Simulation summary

compound, symmetry, case, method, remark, result, observed
Nb1 Ru5 Si4, "P4/mmm, no. 123", -, r2SCAN meta-GGA, -, volume 13.0 Å3/atom, -
TiBi2, Fddd, -, PET-OMat-S (machine-learned potential), -, formation energy per atom -0.10 eV/atom, -
CsCl-type LiPb, -, "neutral Pb-on-Li antisite defect, 32-atom cell", HSE06 hybrid DFT, -, average DOS within approximately ±0.4 eV of the Fermi level 0.302 states/eV per atom, -
Lu1 O3 Sc1, "Pnma, no. 62", -, r2SCAN meta-GGA, -, volume 11.9 Å3/atom, -
Ir1 Ni2 Rh1, "I-4m2, no. 119", -, r²SCAN+SOC, -, average DOS within approximately ±0.4 eV of the Fermi level 1.260 states/eV per atom, -
Ba2 Bi1 O6 Yb1, "R-3, no. 148", "neutral O vacancy, 30-atom cell", r²SCAN+rVV10, -, average DOS within approximately ±0.4 eV of the Fermi level 1.278 states/eV per atom, -
Al8 Ni1 Zr2, "P4/mmm, no. 123", "neutral Al vacancy (site 3 of 3), 44-atom cell, from the pure elements", HSE06 hybrid DFT, doubtful: it includes the strain energy of another functional's geometry, E_f 1.37 eV, -
Ba2 Mn1 O3, "C2/c, no. 15", "substitutional S impurity at the O site (site 2 of 4), 1 in 12", HISS, not the ground state, calculated maximum gap around the Fermi energy 3.495 eV; calculated gap between the highest occupied and lowest unoccupied levels 3.495 eV; total spin magnetic moment of the cell 20 μ_B; maximum local spin moment 4.226 μ_B, -
Mn1 Ru1 V1 Zn1, "F-43m, no. 216", "(110) face, 4.2 Å film", r2SCAN meta-GGA, doubtful, net magnetic moment μ 0.57 μ_B/atom, -
Pt1 S2, "Pbca, no. 61", "2D sheet, 2 layers", sX-LDA, -, calculated band gap 2.27 eV, "Pt1 S2 (1T layered, P-3m1): band gap 1.03 eV (few layers, film, 3.8 nm, 77 K, STS)"
ordered Ga0.2Al0.8N, "I4/m, no. 87", "(110) face, 4.6 Å film", HSE06 hybrid DFT, -, surface energy γ 2.66 J m⁻², -
Ta, Pm-3n, -, HSE06 hybrid DFT, -, calculated band gap 0.00 eV, "Ta (Im-3m): band gap 0 eV (a metal, no gap)"
InAl4As2Sb3, Cm, -, HSE06 hybrid DFT, -, median of the energy distribution of optical transitions 4.343 eV, -
UO3, P212121, "Ta substituting for U, 1 in 8", r2SCAN meta-GGA, -, total spin magnetic moment of the cell 1 μ_B; maximum local spin moment 0.743 μ_B, -
Zn3Al3Ga2, R-3m, -, r2SCAN meta-GGA, -, volume 15.8 Å3/atom, -
AgCuAl3, I4mm, "neutral Ag vacancy, 45-atom cell, from the pure elements", MACE-MPA-0 (machine-learned potential), -, E_f 0.33 eV, -
Sb1 Y1 Zr1, "I4/mmm, no. 139", "substitutional Bi impurity at the Sb site, 1 in 10", BEEF-vdW, -, average DOS within approximately ±0.4 eV of the Fermi level 0.959 states/eV per atom, -
Bi1 Zr1, "P213, no. 198", "(001) face, 8.6 Å film", DFT (PBEsol), -, surface energy γ 1.11 J m⁻², -
CsRbCd2P2, P-3m1, -, PET-MAD-S 1.6 (machine-learned potential), -, C44 14.98 GPa; Poisson's ratio from the Hill-averaged bulk and shear moduli 0.223; polycrystalline longitudinal sound velocity 3.702 km/s; polycrystalline transverse sound velocity 2.211 km/s; Debye temperature derived from elastic moduli 231.4 K, -
In1 Pd7, "I4/mmm, no. 139", "(100) face, 9.8 Å film", DFT (PBEsol), -, workfunction 5.03 eV, -
Ge2 Pd6 Sb1, "P-62m, no. 189", "(10-10) face, 12.3 Å film", HSE06 hybrid DFT, -, average DOS within approximately ±0.2 eV of the Fermi level 0.165 states/eV per atom, -
Ag2 Sc1 Zn1, "P4mm, no. 99", -, DFT-LDA, -, average DOS within approximately ±0.2 eV of the Fermi level 0.686 states/eV per atom; average vF 3.745 10⁵ m/s, -
Al1 La2 Mg1, "Fm-3m, no. 225", "(110) face, 13.5 Å film", r2SCAN meta-GGA, -, average nearest-neighbour interatomic distance 3.312 Å; vertical distance between the film's topmost and bottommost nuclei 11.16 Å; shortest nearest-neighbor distance 3.268 Å, -
ZnRe2O8, P-3m1, "sheet, 2 layers", r²SCAN+D3(BJ), -, ionization potential 9.18 eV, -